DFT results

ZrTaN₂ in Pmma, orthorhombic | HSE06 hybrid DFT | lowest optical phonon at the zone centre (negative if imaginary) 100.7 cm⁻¹
Cu₂InGaS₄ in I4̄2m, tetragonal | HSE06 hybrid DFT | lattice constant a 5.451 Å | lattice constant c 10.93 Å | density 4.499 g/cm³ | mean distance to the nearest neighbour 2.333 Å | shortest distance from Cu to its first shell of neighbours 2.336 Å | longest distance from Cu to its first shell of neighbours 2.336 Å
Ag3AsSe3 in R3c | mBJ | hole mass (harmonic mean over directions) 0.458 m_e
ScAg₅As in P4/mmm, tetragonal, (001) plane strained biaxially by -1% | SCAN+rVV10 | density of states within about 0.2 eV of the Fermi level 0.513 states/eV per atom
SrBi₂TiO₆ in R3, rhombohedral, at a pressure of 12 GPa | TPSSh | theoretical band gap 3.60 eV
Sr₂Ca₂Si₃GeN₄ in Pm, monoclinic | HISS | theoretical band gap 0.00 eV
CaHfN₂ in Imma, orthorhombic, P1̄ ordering | PET-OMat-S (machine-learned potential) | shear modulus (Hill average) 131.9 GPa | Young's modulus (Hill average) 315.7 GPa | highest zone-centre vibration of the computed cell 623.1 cm⁻¹ | energy relative to the R-3m order 155.7 meV/atom | Poisson's ratio (Hill average) 0.197 | longitudinal speed of sound in a polycrystal 6.648 km/s
Mg₆SnAl in P4/mmm, tetragonal | GGA-PBEsol | volume 21.3 Å³ per atom
Rb₃TaTe₄ in I4̄3m, cubic, (001) plane strained biaxially by +3.6% | GGA-PBEsol | hole mass (harmonic mean over directions) 0.822 m_e | energy relative to the unstrained cell 8.822 meV/atom | mean in-plane stress, positive in tension 0.901 GPa
C₆H₈N₂O₂ in P2₁/c, monoclinic, at a pressure of 1.5 GPa | HSE06+D3(BJ) | volume 7.9 Å³ per atom; vs experimental value: C6H8N2O2 (P21/c) at ambient pressure: volume 8.64 Å³/atom (173 K, diffraction)
Ca₂Au₄Zn₃Ga in P4̄m2, tetragonal, under uniaxial strain of -4.5% in the [110] direction, other dimensions fixed | GGA-PBEsol | energy relative to the unstrained cell 14.49 meV/atom | uniaxial stress, positive in tension -5.783 GPa
Ta₂Ir in I4/mmm, tetragonal | r2SCAN meta-GGA | volume 16.8 Å³ per atom
Mo₄IrRhNi₂ in P4/mmm, tetragonal | HSE06 hybrid DFT (remark: without LO-TO splitting) | highest zone-center phonon 247 cm⁻¹
Ni₃AgIn₄ in P4/mmm, tetragonal, P4/mmm ordering, 50% unlike pairs | GGA-PBEsol | density of states within about 0.4 eV of the Fermi level 0.409 states/eV per atom | energy relative to the Im-3m order -21.23 meV/atom
Ca2Co2O5 in P4/mmm | OFR2 (remark: not the ground state; doubtful: it includes the strain energy of another functional's geometry) | formation energy -1.90 eV per atom
Sc₃AlO in Pm3̄m, cubic, (111) plane strained biaxially by +1.5% | r2SCAN-L | volume 17.0 Å³ per atom
P₂Ir₂O₇ in Fd3̄m, cubic | r2SCAN meta-GGA | density 7.948 g/cm³ | mean distance to the nearest neighbour 2.007 Å | lattice constant a 9.773 Å | mean distance from the P site to its 2 nearest neighbours 2.116 Å
SbAs₅S₃Se₆ in Cm, monoclinic, ε_[100] = +1.5%, uniaxial | r2SCAN+D3(BJ) | volume 23.4 Å³ per atom
scandium orthoniobate (ScNbO₄) in Cmmm, orthorhombic, ε_[100] = -1.6%, uniaxial | DFT-LDA | electron effective mass 0.81 electron masses
GeSiO₄ in Cmmm, orthorhombic | CHGNet 0.3.0 (machine-learned potential) | volume 8.9 Å³ per atom
TaCr₂B₄ in Immm, orthorhombic | MN12-L | density of states within about 0.2 eV of the Fermi level 0.608 states/eV per atom
double perovskite Ca₂CoTeO₆, spin-polarized, FM | r2SCAN meta-GGA | formation energy -2.20 eV per atom
HfTa₄ in Fmmm, orthorhombic | SevenNet-0 (machine-learned potential) (remark: without LO-TO splitting) | highest zone-center phonon 125 cm⁻¹
calcium subnitride (Ca₂N) in R3̄m, rhombohedral | rev-vdW-DF2 | density of states within about 0.2 eV of the Fermi level 0.306 states/eV per atom | mean Fermi velocity 4.521 10⁵ m/s
BiZnPTe in R3̄m, rhombohedral | MACE-MPA-0 (machine-learned potential) (remark: doubtful: it includes the strain energy of another functional's geometry) | formation energy -0.14 eV per atom
Ruddlesden-Popper Ba₄Pb₃O₁₀ | r2SCAN meta-GGA | formation energy -2.07 eV per atom
HoAs₂O₄I in P4/mmm, tetragonal | r2SCAN meta-GGA | magnetic moment 0.50 μB per atom
TaTi in P4/nmm | SCAN | theoretical band gap 0.00 eV
PbHgTe₂ in C2/m, monoclinic | r2SCAN meta-GGA | density of states within about 0.4 eV of the Fermi level 0.307 states/eV per atom
Pb₅STe₄ in R3̄m, rhombohedral, (112̄0) plane strained biaxially by +2.25% | MS2 | volume 32.7 Å³ per atom
aluminum(II) oxide (AlO) in P4₁2₁2, tetragonal | HLE17 | hole mass (harmonic mean over directions) 2.547 m_e
Sr₂Ni₃O₅ in Cmmm, orthorhombic | DFT-LDA | theoretical band gap 0.00 eV